formula & space group & case & method & remark & computed energy gap [eV] & experimental value \\
\hline
MnVO$_{4}$ & Cmmm, #65 & ε$_{biax}$ = -1% in the (001) plane & DFT-PBE & - & 0.00 & - \\
HfGe2SiO8 & P3 & +2.4% biaxial strain in the (0001) plane & DFT-PBEsol & - & 3.39 & - \\
Ba3SnTi2O9 & P4/mmm & at 8 GPa & revTPSS & - & 1.91 & - \\
WMoS3Se & P3m1 & -1.5% uniaxial strain along [0001] & HSE06@PBE & - & 1.12 & - \\
In2SbBi & P4mm & - & LDA+SOC & - & 0.00 & - \\
InGaAlN3 & P63mc & - & DFT (LDA) & - & 0.97 & - \\
Ge3N4 & P31c & -1.5% uniaxial strain along [1-100] & DFT-PBEsol & - & 2.33 & - \\
Al$_{3}$PAs$_{2}$ & I-4m2, #119 & uniaxial [100] strain of -1.5% & GW (G0W0@PBE) & - & 2.03 & - \\
Ti$_{2}$NbCN$_{2}$ & Amm2, #38 & - & r²SCAN+rVV10 & - & 0.00 & - \\
MgCdGa2Al2O8 & Imm2 & -1% uniaxial strain along [100] & HSE06@PBE & - & 4.46 & - \\
Au2NiIn & Pmmm & - & rev-vdW-DF2 & - & 0.00 & - \\
GeSi$_{2}$N$_{4}$ & Pm, #6 & P = 20 GPa & GFN1-xTB (tight binding) & - & 3.35 & - \\
AlBN$_{2}$ & P3m1, #156 & uniaxial [11-20] strain of -3% & RPBE & - & 3.99 & - \\
Sr$_{2}$ZrTiO$_{6}$ & I4/m, #87 & - & revPBE & - & 2.81 & - \\
LaYLu$_{2}$O$_{6}$ & Pm, #6 & - & DFT-HSE06 & - & 5.06 & - \\
SrAl$_{2}$ZrO$_{6}$ & R32, #155 & P = 3 GPa & DFT-HSE06 & - & 5.05 & - \\
CaSrZr$_{2}$O$_{6}$ & Amm2, #38 & - & DFT-r2SCAN & - & 4.06 & - \\
LiScS$_{2}$ & R-3m, #166 & - & DFT-HSE06 & - & 2.42 & - \\
Zr$_{3}$Si$_{3}$N$_{8}$ & Imm2, #44 & - & DFT-HSE06 & - & 2.05 & - \\
Mg10AlBi & #5 & - & PBE+D3(BJ) & - & 0.00 & - \\
ZnS (zinc sulfide) & P6$_{3}$mc, #186 & ε$_{biax}$ = +1.6% in the (0001) plane & RPBE & - & 2.23 & unstrained ZnS (β, F-43m): band gap 3.6 eV (0 K) \\
Al$_{3}$As$_{2}$Sb & P3m1, #156 & constrained to the Ga$_{3}$As$_{2}$Sb lattice & DFT-PBEsol & - & 0.48 & - \\
GaAlO$_{3}$ & R3c, #161 & uniaxial [0001] strain of +0.8% & PBE+D3(BJ) & - & 3.93 & GaAlO3 (alloy, R-3c): band gap 6.45 eV (film, XPS energy-loss onset) \\
MgSiO$_{3}$ (magnesium metasilicate) & Cm, #8 & - & HSE06@PBE & - & 3.44 & MgSiO3 (enstatite, Pbca): band gap 8.8 eV (300 K, normal-incidence specular reflectance) \\
Ti$_{2}$Sn$_{3}$S$_{10}$ & C2/m, #12 & uniaxial [010] strain of +2.25% & rev-vdW-DF2 & - & 0.43 & - \\
ordered Mg$_{0.5}$Hg$_{0.5}$S & P-4m2, #115 & -3.6% biaxial strain in (001), no Poisson relaxation & HSE06@PBE & - & 2.32 & - \\
rock-salt lead selenide & - & P = 1 GPa & GW (G0W0@PBE) & - & 0.67 & PbSe (Fm-3m) at ambient pressure: band gap 0.15 eV (12 K, laser emission) \\
InNbO$_{4}$ (indium niobate) & Cmmm, #65 & ε$_{biax}$ = +1% in the (001) plane & HSE06@PBE & - & 3.97 & - \\
ordered In$_{0.25}$Ga$_{0.75}$S & P3m1, #156 & constrained to the InGa$_{3}$Se$_{4}$ lattice & HSE06@PBE & - & 1.49 & - \\
PbSiP$_{2}$ & P3m1, #156 & - & PBE+D3(BJ) & doubtful: the gap is so narrow that the bands may be crossed or inverted & 0.14 & - \\
MoSSe & P-6m2 & -1.6% uniaxial strain along [1-100] & GW (G0W0@PBEsol) & - & 1.07 & MoSSe (P3m1): optical gap 1.68 eV (film, 1 layer, photoluminescence) \\
In4Se3 & Pnnm & +3.6% biaxial strain in the (001) plane, other dimensions held & HSE03 & - & 0.39 & unstrained In4Se3 (orthorhombic, Pnnm): band gap 0.64 eV (direct) \\